DFT (PBE) predicts that orthorhombic NiPtV (space group Imm2) (-3.6% biaxial strain in the (010) plane, other dimensions held) has an average nearest-neighbour interatomic distance of 2.552 angstrom, a shortest center-to-vertex distance in the Ni coordination polyhedron of 2.557 angstrom and a longest Ni bond length in the first coordination shell of 2.625 angstrom.
r2SCAN meta-GGA predicts that GeS (space group R3m) (+1.5% biaxial strain in the (0001) plane) (remark: doubtful: it relaxed to a cell whose proportions differ from the given one's by over 8%) has a total energy per atom referenced to zero strain of 2.092 meV per atom and an average in-plane normal stress (+ tensile, − compressive) of 1.154 GPa.
DFT (PBEsol) gives tetragonal GeSi3 (space group P-4m2) (+3% biaxial strain in the (100) plane) a V/N of 21.7 Å3/atom.
DFT (PBEsol) predicts that trigonal PtK2C2 (space group P-3m1) (+4.5% biaxial strain in the (11-20) plane) has a V/N of 24.5 Å3/atom.
r2SCAN+D3(BJ) predicts that In2SSe2 (space group P-3m1) (-2% biaxial strain in the (0001) plane) has a computed minimum direct band gap of 1.012 eV.
r2SCAN meta-GGA predicts that MgCu2-type Al2La has a lowest zone-center optical phonon frequency (negative if imaginary) of 107.8 cm⁻¹.
PBEsol+U predicts that trigonal Zn3S2Se (space group P3m1) (at 3 GPa) has a V/N of 18.7 Å3/atom.
DFT (PBEsol) gives cubic SnPtCuAg (space group F-43m) (remark: doubtful: it includes the strain energy of another functional's geometry) a formation enthalpy of -0.12 eV per atom.
PET-OMat-S (machine-learned potential) gives hexagonal SiGe (space group P6_3/mmc) (-2.4% uniaxial strain along [11-20]) a total energy per atom referenced to zero strain of 5.571 meV per atom and a uniaxial stress σ (positive in tension) of -3.392 GPa.
DFT-LDA gives orthorhombic GaInSeTe (space group Ima2) (+1.5% biaxial strain in the (001) plane, other dimensions held) a computed electronic band gap of 0.00 eV.
PET-MAD-S 1.6 (machine-learned potential) predicts that Th3Al2 (space group P4/mbm) (+1.5% biaxial strain in the (001) plane) (remark: without LO-TO splitting) has a highest phonon wavenumber at q = 0 (without LO–TO splitting) of 303 cm⁻¹.
DFT (PBE) gives orthorhombic NbTiO4 (space group Cmmm) an average DOS within approximately ±0.2 eV of the Fermi level of 0.600 states/eV per atom.
DFT (PBEsol) gives La2CoO4 (space group I4/mmm) (+2.4% biaxial strain in the (001) plane) a total magnetic moment per atom of 0.25 μB per atom.
DFT (PBE) predicts that orthorhombic Sn2MnMgH6 (space group Amm2) has a crystal density of 4.416 g cm⁻³, an average nearest-neighbour interatomic distance of 1.703 angstrom, a lattice parameter a of 5.448 angstrom, a unit-cell edge length b of 3.212 angstrom, a unit-cell parameter c of 13.87 angstrom and a mean distance between the manganese site and the 4 closest atoms of 1.698 angstrom.
LAK gives monoclinic Au2P3 (space group C2/m) (+1.6% uniaxial strain along [010]) a V/N of 20.4 Å3/atom. As measured, unstrained Au2P3 (C2/m) has a volume of 18.77 Å³/atom (diffraction).
DFT (PBE) predicts that WO3 (space group P1) (-2.25% biaxial strain in the (001) plane) has a longest W bond length in the first coordination shell of 2.059 angstrom and a strain perpendicular to the (001) plane of 3.353 %.
DFT (PBEsol) predicts that hexagonal NiPtCo6 (space group P-6m2) has a V/N of 11.0 Å3/atom.
SCAN gives cubic TlCl (space group Pm-3m) a V/N of 27.9 Å3/atom. Experimentally, it has a volume of 29.68 Å³/atom (diffraction).
vdW-DF predicts that tetragonal In2AsN (space group P-4m2) (-3% biaxial strain in the (001) plane) has an average DOS within approximately ±0.2 eV of the Fermi level of 0.213 states/eV per atom, a mean magnitude of the group velocity on the Fermi surface of 3.119 10⁵ m/s, a total energy per atom referenced to zero strain of 11.27 meV per atom and an average in-plane normal stress (+ tensile, − compressive) of -2.593 GPa.
DFT (PBE) gives Sc3InAlN5 (space group R3m) (-2% uniaxial strain along [1-100]) a strain averaged over the two transverse directions of 0.501 %.
MACE-MPA-0 (machine-learned potential) predicts that tetragonal ScYN2 (space group P4/mmm) (+1.8% shear strain between [001] and [110]) (remark: without LO-TO splitting) has a highest phonon wavenumber at q = 0 (without LO–TO splitting) of 518 cm⁻¹.
MS2 gives GeSiN2O (space group P1) (P1 order with 62% unlike pairs) (remark: doubtful: it includes the strain energy of another functional's geometry) a formation enthalpy of -1.10 eV per atom.
HSE03 predicts that zinc-blende InP (space group F-43m) (+1.2% shear strain between [110] and [001]) has a computed electronic band gap of 1.28 eV. Experiment gives unstrained InP (zinc-blende, F-43m) a band gap of 1.29 eV.
PET-OMAD-S (machine-learned potential) predicts that hexagonal PdLi (space group P-6m2) (-1.5% biaxial strain in the (10-10) plane) (remark: without LO-TO splitting) has a highest phonon wavenumber at q = 0 (without LO–TO splitting) of 431 cm⁻¹.